Calculated properties

PET-OMAD-S (machine-learned potential) gives W2MoGeSi5 (#8) (remark: without LO-TO splitting) an ω_max(Γ) of 407 1/cm.
DFT (LDA) predicts that CdMnTe2 (#123) (remark: not the ground state) has a formation energy per atom of 0.08 eV per atom.
PET-OMat-S (machine-learned potential) gives tetragonal lead(II) titanate (uniaxial strain ε = -1.6% along [001]) a lowest q = 0 optical phonon frequency ν_opt (minus sign if imaginary) of 94.68 1/cm.
Tersoff (force field) gives 19H-SiC (P3m1) (+3% biaxial strain in the (0001) plane) an elastic strain energy of 32.34 meV atom⁻¹ and a mean in-plane stress (negative in compression) of 15.77 GPa.
DFT-PBEsol gives B20 MnSi (P213) (-1% biaxial strain in the (001) plane) a net spin moment of 0.47 μ_B/atom. Experiment gives unstrained MnSi (P213) a saturation moment per atom of 0.2 μB (magnetization measurement).
WC predicts that ZrTaCN (#123) (uniaxial strain ε = +0.8% along [001]) has a density of states within about 0.2 eV of the Fermi energy of 0.337 states/eV per atom and a Fermi velocity averaged over the Fermi surface of 8.540 10⁵ m/s.
Stillinger-Weber (force field) predicts that Hg2SeTe (R3m) (at 1.5 GPa) has a lowest q = 0 optical phonon frequency ν_opt (minus sign if imaginary) of 41.13 1/cm.
GFN1-xTB (tight binding) predicts that In2Ga5AlN8 (#8) (+1.5% (100) biaxial strain) has a V/N of 14.1 Å³/atom.
DFT-r2SCAN gives LiNiFeF6 (#150) a maximum local spin moment of 4.280 μ_B.
DFT-PBEsol gives K2TlScBr6 (Fm-3m) a calculated direct gap Eg,dir of 2.700 eV.
DFT-PBEsol gives orthorhombic caesium lead bromide (#62) a V/N of 36.7 Å³/atom. In the lab, CsPbBr3 (Pnma) shows a volume of 39.66 Å³/atom (293 K, diffraction).
r2SCAN+rVV10 gives TaTi2Se6 (#12) an average nearest-neighbor distance at the 6-coordinate Ta site of 2.581 Å.
PBEsol+D3(BJ) gives LiIn3 (#221) (remark: doubtful) a Fermi velocity averaged over the Fermi surface of 12.52 10⁵ m/s.
PET-OMat-S (machine-learned potential) predicts that ordered In0.4Al0.6Sb (#160) has a formation energy per atom of -0.11 eV per atom.
DFT-PBE predicts that RbLaS2 (R-3m) (-1.6% uniaxial strain along [0001]) (remark: doubtful) has a hole effective mass (harmonic mean over directions) of 0.767 m_0.
DFT (LDA) predicts that PbCdI4 (#123) (remark: without LO-TO splitting) has an ω_max(Γ) of 113 1/cm.
PBE+D3(BJ) predicts that TaZrGe2O8 (#25) (remark: doubtful) has a density of states within about 0.4 eV of the Fermi energy of 0.171 states/eV per atom.
DFT-PBEsol gives Pb3Si3N8 (#6) (remark: doubtful: it includes the strain energy of another functional's geometry) a formation energy per atom of 0.05 eV per atom.
PET-OMat-S (machine-learned potential) gives Cr2CN (#123) a V/N of 8.7 Å³/atom.
PW91 gives FeCuHgAl (#99) (under an applied pressure of 8 GPa) a net spin moment of 0.50 μ_B/atom.
DFT-r2SCAN predicts that NbWMoSi6 (#42) (-1.2% (001) biaxial strain) has a density of states within about 0.2 eV of the Fermi energy of 0.261 states/eV per atom, an elastic strain energy of 7.332 meV atom⁻¹ and a mean in-plane stress (negative in compression) of -7.196 GPa.
PET-OMat-S (machine-learned potential) predicts that YScGaN3 (#156) has a compression modulus of 174 GPa.
SCAN predicts that In3Ti2AlO9 (P-3m1) has a calculated bandgap of 0.00 eV.
DFT-PBE gives NiPt (R-3m) a density of states within about 0.2 eV of the Fermi energy of 1.444 states/eV per atom, a Fermi velocity averaged over the Fermi surface of 3.348 10⁵ m/s, a spin polarization P close to the Fermi level of -66.84 % and a maximum local spin moment of 0.814 μ_B. Experiment gives Ni0.5Pt0.5 (alloy, Fm-3m) an ordered moment of 0.28 μB (for Ni, magnetic diffuse neutron scattering).
DFT-PBE predicts that HfZr2MoB8 (#47) (remark: doubtful: it includes the strain energy of another functional's geometry) has a formation energy per atom of -0.83 eV per atom.
B3LYP predicts that RbNiCl3 (P63/mmc) has a net spin moment of 0.40 μ_B/atom.
DFT-r2SCAN predicts that WMoSeTe2S (#156) (+0.5% (0001) biaxial strain) (remark: doubtful: it includes the strain energy of another functional's geometry) has an elastic strain energy of -1.024 meV atom⁻¹.
MACE-MPA-0 (machine-learned potential) gives TlGaSeTe (Fmmm) (remark: without LO-TO splitting) an ω_max(Γ) of 233 1/cm.
SCAN gives lonsdaleite elemental silicon (uniaxial strain ε = +2.4% along [1-100]) a V/N of 20.4 Å³/atom. Measurements on unstrained Si (Fd-3m) find a volume of 20.02 Å³/atom (298 K, diffraction).
rev-vdW-DF2 gives SnPb4SSe4 (#107) (uniaxial strain ε = +1% along [100]) a V/N of 28.5 Å³/atom.
PET-OMat-S+D3(BJ) (machine-learned potential) predicts that HfSi5N8 (#6) (remark: without LO-TO splitting) has an ω_max(Γ) of 1097 1/cm.
PW91 gives Cs2Sn2Cl3Br3 (#115) a formation energy per atom of -1.54 eV per atom.